Calculated properties

[PBE] rock-salt indium mononitride: modulus of rigidity (Hill average) = 92.69 GPa, Young's modulus E in the Hill approximation = 231.6 GPa, elastic constant C11 = 244.7 GPa, elastic constant C12 = 108.8 GPa, elastic constant C44 = 114.1 GPa, Voigt-Reuss-Hill Poisson ratio ν_VRH = 0.249
[PBE] Sn5C3Ge2 [Imm2, no. 44]: crystallographic density D_x = 6.142 g/cm3, average nearest-neighbor distance = 2.301 Å, lattice parameter a = 3.846 Å, b = 20.01 Å, unit cell dimension c = 5.444 Å, d_avg (Sn site to first-shell neighbours) = 2.261 Å
[r²SCAN] ZrSnO3 [Pm-3m, no. 221], initialized in Pm-3m symmetry: theoretical E_g (direct) = 2.110 eV
[PBE] rock-salt HfN [Fm-3m], +0.75% biaxial strain in the (001) plane (remark: without LO-TO splitting): top zone-centre optical mode = 487 cm-1
[PBEsol] InBSb2 [P3m1, no. 156] (remark: without LO-TO splitting): top zone-centre optical mode = 512 cm-1
[LDA] rock-salt magnesium monoxide: mean high-frequency relative permittivity = 3.169, n_avg (long-wavelength limit, mean over directions) = 1.780, optical anisotropy Δn (n_e − n_o) = 0.000; vs experiment: electronic permittivity 3 (NaCl type), refractive index 1.7366 (at 589 nm, isotropic)
[WC] CrInO3 [R3c, no. 161]: m_h* (harmonic average over directions) = 3.086 m_e, max. atomic spin moment m_s = 2.411 Bohr magnetons; vs experiment: CrInO3 (Pnma): ordered moment 2.5 μB (for Cr, at 1.5 K, by neutron diffraction, on a polycrystal)
[PBEsol] Al2Ga3AsSb4 [Imm2, no. 44]: average volume per atom = 27.7 Å³ per atom
[r²SCAN] PbLi3 [Fm-3m, no. 225], fixed Li3Ga cell: density of electronic states g(E) within roughly 0.2 eV on either side of the Fermi level = 0.269 states/eV per atom, mean Fermi velocity ⟨v_F⟩ = 9.521 10⁵ m/s
[rev-vdW-DF2] ScInPBr [P4mm, no. 99]: ΔH_f = -0.81 eV atom⁻¹
[PBE] Ni6CoEr2As4 [Pmn2_1, no. 31]: lattice parameter a = 3.803 Å, b = 9.331 Å, unit cell dimension c = 10.59 Å
[RPBE] CoCuSn2 [Pnnm]: density of electronic states g(E) within roughly 0.2 eV on either side of the Fermi level = 0.627 states/eV per atom
[r²SCAN+rVV10] Mo4SSe4Te3 [P3m1], +1% biaxial strain in the (0001) plane: frequency of the lowest Γ-point optical mode (negative values denote imaginary frequencies) = 16.09 cm-1
[PET-OMat-S (machine-learned potential)] SrNaIn2 [Fm-3m], -1.6% uniaxial strain along [110]: frequency of the lowest Γ-point optical mode (negative values denote imaginary frequencies) = 56.47 cm-1
[PBEsol] NiRu2Si6 [I4/mmm, no. 139]: frequency of the lowest Γ-point optical mode (negative values denote imaginary frequencies) = 107.2 cm-1
[PBE0@PBE] 3R-molybdenum(IV) selenide, +1% equibiaxial strain in (0001): theoretical E_g = 1.89 eV; vs experiment: MoSe2 (R3m): optical gap 1.54 eV (nanostructure, 1 layer, photoluminescence)
[SevenNet-l3i5 (machine-learned potential)] Li4RbCsCl6 [C2/m, no. 12], -0.5% equibiaxial strain in (001): average volume per atom = 24.4 Å³ per atom
[HSE06] NaAlTe2 [I4/mcm]: theoretical E_g (direct) = 1.992 eV
[PET-OMAD-S (machine-learned potential)] Mg2Zn2STe3 [Cm]: ΔH_f = -0.70 eV atom⁻¹
[PBEsol] Ge3Sn [Fm-3m]: density of electronic states g(E) within roughly 0.2 eV on either side of the Fermi level = 0.586 states/eV per atom, mean Fermi velocity ⟨v_F⟩ = 10.99 10⁵ m/s
[PBE+U] K3VSi2O7 [Cmcm]: lattice parameter a = 5.615 Å, b = 9.688 Å, unit cell dimension c = 13.65 Å
[PBEsol] InGe [Pm-3m, no. 221]: average volume per atom = 21.7 Å³ per atom
[rev-vdW-DF2] ScKO2 [R-3m, no. 166]: average volume per atom = 13.7 Å³ per atom
[PBE] In2Ni21P6 [Fm-3m, no. 225]: magnetic moment per atom = 0.00 μB/atom
[PBEsol] AlZnCuSb2 [Pmmm, no. 47]: D(E_F) = 0.432 states/eV per atom
[PET-OMat-S (machine-learned potential)] Ni6CoFe [R-3m, no. 166]: ΔH_f = 0.07 eV atom⁻¹
[PBE] zinc orthosilicate [I4/mmm, no. 139] (remark: without LO-TO splitting): top zone-centre optical mode = 809 cm-1
[PBEsol] sodium hexafluoroscandate [Fm-3m, no. 225], fixed Na3AlF6 cell: theoretical E_g = 6.12 eV
[PBEsol] HgZnSe2 [P3m1]: ΔH_f = -0.39 eV atom⁻¹
[PBE] Zn2MgSe3 [P3m1, no. 156]: ΔH_f = -0.88 eV atom⁻¹
[rSCAN] Li6NBr3 [Fm-3m, no. 225], external pressure of 16 GPa: average volume per atom = 13.2 Å³ per atom; vs experiment: Li6NBr3 (Fm-3m) at ambient pressure: volume 17.59 Å³/atom (diffraction)
[HSE06] WPI, 2D form, fixed WPBr cell (remark: doubtful: the step to a band edge, which was taken from another method's bands, may not hold here): theoretical E_g (direct) = 0.706 eV